Calculated properties

With LDA, we obtain for indium lithium oxide (InLiO) [P4_222, #93] a density of states within about 0.4 eV of the Fermi level of 0.306 states/eV per atom.

With r2SCAN, we obtain for the Ti-Ni-Al compound TiNiAl2 [I4/mmm, #139] (+4.5% [001] uniaxial strain, lateral dimensions fixed) (remark: doubtful) an energy relative to the unstrained cell of 9.102 meV/atom and a uniaxial stress, positive in tension of 4.692 GPa.

With LDA, we obtain for germanium(IV) selenide [P-3m1, #164] (with the lattice vectors of TiSe2) a density of states within about 0.2 eV of the Fermi level of 0.348 states/eV per atom.

With MACE-MPA-0 (machine-learned potential), we obtain for Tl2ClI [P4/mmm] a bulk modulus of 15 GPa.

With PBEsol, we obtain for TiSiC2 [P3m1] (+1.6% biaxial strain in the (11-20) plane) (remark: without LO-TO splitting) a highest zone-center phonon of 707 cm-1.

Calculations on CdI2-type hafnium(IV) sulfide (+2.4% biaxial strain in (0001), no Poisson relaxation) with PBE+D3(BJ) yield a static dielectric constant of 30.9. Measurements on unstrained HfS2 (CdI2 type, P-3m1) find a static permittivity of 20.5 (in the basal plane, 298 K, infrared reflectance).

Calculations on the Mn-Co-Ga-Sn compound Mn3Co6Ga2Sn [P-3m1, #164] with PBE (remark: doubtful: the average over energy may be far from the value at the Fermi level itself, and can even change the other way) yield a spin polarisation near the Fermi level of 11.52 %.

With PBE, we obtain for AgHgAsS3 [Cc] a volume of 23.6 Å³/atom. Measurements on it find a volume of 21.86 Å³/atom (diffraction).

Calculations on the Ru-Co-Sn compound RuCoSn2 [P2_1, #4] with SevenNet-0 (machine-learned potential) yield a volume of 16.9 Å³/atom.

Calculations on tetragonal BaTiO3 [P4mm] (-1% uniaxial strain along [100]) with LDA yield a calculated band gap of 1.81 eV. Measurements on unstrained BaTiO3 (tetragonal, P4mm) find a band gap of 3.3 eV.

Calculations on rubidium antimonide (RbSb2) [C2/m, #12] with PBE yield a volume of 42.2 Å³/atom.

Calculations on TaLi2AsO6 [R-3, #148] with MACE-MPA-0 (machine-learned potential) yield a shear modulus (Hill average) of 106.8 GPa, a Young's modulus (Hill average) of 261.5 GPa, an elastic constant C11 of 291.0 GPa, an elastic constant C12 of 58.57 GPa, an elastic constant C13 of 111.9 GPa and an elastic constant C33 of 278.6 GPa.

With PBEsol, we obtain for the Ca-Zn-Cu compound CaZn2Cu3 [Cmmm, #65] (+3% [100] uniaxial strain, lateral dimensions fixed) (remark: doubtful: the k-mesh, or the interpolation on it, may be too coarse) a density of states within about 0.2 eV of the Fermi level of 0.445 states/eV per atom.

With PBE+D3(BJ), we obtain for NaI [Fm-3m] a hole mass (harmonic mean over directions) of 0.743 m_e.

With PBEsol, we obtain for rhombohedral BiAlO3 [R3c] (started as R3c) a formation energy of -2.21 eV/atom.

With LDA, we obtain for molybdenum mononitride [P6_3/mmc, #194] a formation energy of -0.85 eV/atom. Experimentally, MoN (phase not stated) has a formation enthalpy of -70 kJ/mol.

With LDA (VWN), we obtain for WSTe [P-6m2, #187] (+2.4% biaxial strain in (0001), no Poisson relaxation) a calculated band gap of 0.00 eV.

Calculations on zinc tin nitride [Cm, #8] with HSE06 (remark: doubtful: it includes the strain energy of another functional's geometry) yield an energy relative to the Pna21 order of 128.9 meV/atom.

Calculations on TiWSSe3 [P3m1, #156] with LDA yield a density of states within about 0.2 eV of the Fermi level of 0.264 states/eV per atom.

With PBE, we obtain for lead palladium oxide [Imma, #74] (+1.5% [001] uniaxial strain, lateral dimensions fixed) a calculated band gap of 0.00 eV.

With MACE-MPA-0 (machine-learned potential), we obtain for Ca4CTeI2 [C2/m] a formation energy of -1.07 eV/atom.

With LDA, we obtain for thallium sodium iodide (TlNaI2) [P4/mmm, #123] a calculated band gap of 1.59 eV.

With PBEsol, we obtain for Al4SbPS3 [P-6m2, #187] a volume of 20.5 Å³/atom.

With PBE+D3(BJ), we obtain for W3NbS7Se [Pm, #6] (+2% [100] uniaxial strain, lateral dimensions fixed) a mean distance to the nearest neighbour of 2.428 Å, a shortest distance from Se to its first shell of neighbours of 2.536 Å and a longest distance from Se to its first shell of neighbours of 2.553 Å.